Computed values

Al6 Mo1 Ti1 (space group #123) was studied in GGA-PBEsol, where its formation energy per atom equals -0.4 eV per atom.
Within r2SCAN+U, Ba1 Cr1 O6 Re1 (space group #149) is found to have a formation energy per atom of -2.4 eV per atom.
Within r2SCAN meta-GGA, C2 V3 (space group #63) is found to have a formation energy per atom of -0.6 eV per atom.
Within r2SCAN+rVV10, Si1 Te1 Y2 (space group #166) is found to have a formation energy per atom of -1.3 eV per atom.
Within r2SCAN+rVV10, Ca1 La1 Zn4 (space group #44) is found to have a formation energy per atom of -0.3 eV per atom.
Within r2SCAN+D4, TiTaSe4 (space group P2/m) is found to have a formation energy per atom of -1.1 eV per atom.
Be2 Cu1 Rh1 (space group #123) was studied in r2SCAN meta-GGA, where its formation energy per atom equals -0.5 eV per atom.
Within r2SCAN meta-GGA, Hf8 O15 (space group #1) (ISPIN = 1) is found to have a formation energy per atom of -3.7 eV per atom.
Mg2 O3 Zn1 (space group #36) was studied in r2SCAN meta-GGA, where its formation energy per atom equals -2.5 eV per atom.
Within r2SCAN+rVV10, NaEu2Zn (space group P4/mmm) is found to have a formation energy per atom of -0.1 eV per atom.
O6 Sc2 Sr3 (space group #139) was studied in r2SCAN+rVV10, where its formation energy per atom equals -3.4 eV per atom.
Within r2SCAN+rVV10, Ba4 Ir1 O6 (space group #167) is found to have a formation energy per atom of -2.5 eV per atom.
Within r2SCAN+rVV10, As1 In3 O7 (space group #63) is found to have a formation energy per atom of -1.8 eV per atom.
Co1 In2 La6 (space group #189) was studied in r2SCAN meta-GGA, where its formation energy per atom equals -0.3 eV per atom.
Within r2SCAN meta-GGA, Ta5C4 (space group C2/m) is found to have a formation energy per atom of -0.7 eV per atom.
Within r2SCAN+rVV10, Ag1 Pd2 Se4 (space group #10) is found to have a formation energy per atom of -0.3 eV per atom.
Within r2SCAN meta-GGA, Ac3 N2 (space group #166) is found to have a formation energy per atom of -1.0 eV per atom.
Within r2SCAN meta-GGA, LaPt2Al (space group Pnma) is found to have a formation energy per atom of -1.2 eV per atom.
As1 Bi3 Te6 (space group #160) was studied in r2SCAN+D4, where its formation energy per atom equals -0.2 eV per atom.
xenotime HoPO₄ was studied in HSE06 hybrid DFT, where its formation energy per atom equals -3.2 eV per atom. As measured, it has a formation enthalpy of -1972 kJ/mol (powder, 298.15 K, oxide-melt solution calorimetry).
Mg1 Te4 Y2 (space group #227) was studied in r2SCAN+rVV10, where its formation energy per atom equals -1.5 eV per atom.
Within r2SCAN meta-GGA, MgF2 (space group Pbca) is found to have a formation energy per atom of -3.8 eV per atom. As measured, MgF2 (sellaite, P42/mnm) has a formation enthalpy of -1124.2 kJ/mol (298 K).
K1 Se5 Sn1 Tl1 (space group #140) was studied in r2SCAN+rVV10, where its formation energy per atom equals -0.6 eV per atom.
Br2 F1 La2 N1 (space group #72) was studied in HSE06 hybrid DFT, where its formation energy per atom equals -2.6 eV per atom.
Within HSE06 hybrid DFT, S4 Te2 Zr3 (space group #12) is found to have a formation energy per atom of -1.5 eV per atom.
Within r2SCAN meta-GGA, Al1 Fe1 O6 Sr2 (space group #123) is found to have a formation energy per atom of -2.6 eV per atom.
Within r2SCAN+rVV10, MgZnSe2 (space group P-4m2) is found to have a formation energy per atom of -1.1 eV per atom.
Au1 Ba1 La1 S3 (space group #63) was studied in r2SCAN+rVV10, where its formation energy per atom equals -1.9 eV per atom.
Se4 Ta1 (space group #124) was studied in GGA-PBEsol, where its formation energy per atom equals -0.5 eV per atom.
Within HSE06 hybrid DFT, Be2 Ge1 N4 Si1 (space group #82) is found to have a formation energy per atom of -1.0 eV per atom.
ordered Hg₀.₇₅Cd₀.₂₅Se (space group #31) was studied in HSE06+D3, where its formation energy per atom equals -0.4 eV per atom.
Ag1 Al2 (space group #225) was studied in r2SCAN meta-GGA, where its formation energy per atom equals 0.0 eV per atom.